DFT results

Task: estimate the r²SCAN result for BaAlSn3 (space group C2/m).
Answer: enthalpy of formation -0.42 eV atom⁻¹

Q: What does r²SCAN+U give for paramontroseite VO2 (space group Pnma)?
A: The enthalpy of formation is -2.38 eV atom⁻¹.
Experimentally, VO2 (P21/c) has a formation enthalpy of -713.8 kJ/mol (298 K, Kubaschewski thermochemical tables).

Task: estimate the r²SCAN+rVV10 result for GaAsO4 (space group P21/c).
Answer: enthalpy of formation -1.71 eV atom⁻¹
Experimentally, GaAsO4 (P3121) has a formation enthalpy of -240.6 kcal/mol, or -1.739 eV/atom (298 K).

Task: estimate the r²SCAN result for Li2TaO3 (space group P-1).
Answer: enthalpy of formation -2.60 eV atom⁻¹